Calculated properties

We ran MACE-MPA-0 (machine-learned potential) on AlTaO4 (Cmc21) and found that its volume is 12.2 Å³/atom. In the lab, AlTaO4 (C2/m) shows a volume of 11.73 Å³/atom (diffraction).
We ran DFT-PBEsol on LiRhSc2 (No. 225) and found that its volume is 17.0 Å³/atom.
We ran PET-MAD-S 1.6 (machine-learned potential) on W3MoO12 (No. 123) (-2% uniaxial strain parallel to [100]) and found that its volume is 13.4 Å³/atom.
We ran DFT (LDA) on In3GaPAs3 (No. 6) and found that its volume is 25.5 Å³/atom.